Sr<sub>2</sub>MnCoO<sub>6</sub> in No. 123 | PBE | net magnetic moment μ: 0.54 Bohr magnetons per atom
2H-WSe<sub>2</sub> | r²SCAN | electron band mass: 0.48 m_e
In<sub>3</sub>GaSe<sub>3</sub>S, 2D sheet, -1.5% biaxial strain in its plane | r²SCAN | electron band mass: 0.21 m_e
In<sub>3</sub>Al<sub>2</sub>As<sub>5</sub> in No. 8, +3% biaxial strain in the (100) plane | PBE | ΔE vs. the undeformed cell: 15.74 meV per atom | average in-plane stress (tensile positive): 3.005 GPa
Sc<sub>2</sub>CS in No. 156 | PET-OMAD-S (machine-learned potential) | second-order elastic constant C<sub>44</sub>: 14.10 GPa | ν<sub>VRH</sub>: 0.404 | longitudinal wave velocity of the polycrystalline aggregate: 6.009 km s⁻¹ | S-wave velocity of the polycrystalline material: 2.412 km s⁻¹ | θ<sub>D</sub>^el: 302.2 K
CuAlO<sub>2</sub> in No. 107, at 8 GPa | rVV10+SOC | D(E) averaged from about 0.2 eV below to about 0.2 eV above E<sub>F</sub>: 0.327 states/eV per atom | avg. Fermi velocity v<sub>F</sub>: 3.117 10⁵ m/s
W<sub>3</sub>MoO<sub>12</sub> in No. 25, -1.6% biaxial strain in the (001) plane | PBE (remark: doubtful) | reciprocal of the direction-averaged inverse hole effective mass: 1.630 m_e
SnGeC<sub>6</sub> in No. 111 | PBEsol | S-wave velocity of the polycrystalline material: 5.540 km s⁻¹ | θ<sub>D</sub>^el: 858.4 K
zincblende CdSe in No. 216 | r²SCAN | mean atomic volume: 28.8 A^3/atom; vs experimental value: CdSe (P63mc): volume 28.05 Å³/atom (diffraction)
Co<sub>3</sub>PdB<sub>2</sub> in No. 42, no spin | PBEsol | mean atomic volume: 9.1 A^3/atom
SnSe<sub>2</sub>, 2D sheet, +1.5% biaxial strain in its plane | PBE | electron affinity χ: 5.55 eV
W<sub>3</sub>RuN<sub>4</sub> in No. 156 | PET-OMat-S (machine-learned potential) | G<sub>H</sub>: 68.35 GPa | Young's modulus (Voigt–Reuss–Hill average): 188.8 GPa | second-order elastic constant C<sub>11</sub>: 324.0 GPa | second-order elastic constant C<sub>12</sub>: 182.9 GPa | second-order elastic constant C<sub>13</sub>: 221.8 GPa | second-order elastic constant C<sub>33</sub>: 610.0 GPa
CuTl<sub>5</sub>Se<sub>8</sub> in No. 111 | PET-MAD-S 1.6 (machine-learned potential) | ΔH<sub>f</sub>: -0.28 eV/atom
InAl<sub>5</sub>P<sub>6</sub> in No. 157 | PBE | second-order elastic constant C<sub>13</sub>: 39.16 GPa | second-order elastic constant C<sub>33</sub>: 161.4 GPa | second-order elastic constant C<sub>44</sub>: 35.40 GPa | ν<sub>VRH</sub>: 0.269 | Vickers hardness H<sub>V</sub> from an empirical formula: 6.475 GPa | longitudinal wave velocity of the polycrystalline aggregate: 6.985 km s⁻¹
NaLiBi2O6 in R3 | PBEsol | density: 7.151 g/cm³ | average nearest-neighbor distance: 2.116 Å | cell parameter a: 5.530 Å | c: 14.31 Å | average Na-site bond length (3 nearest neighbors): 2.226 Å
SnGe<sub>2</sub>C in No. 187 | PET-OMAD-S (machine-learned potential) (remark: without LO-TO splitting) | maximum zone-center phonon frequency (no LO-TO splitting): 661 cm⁻¹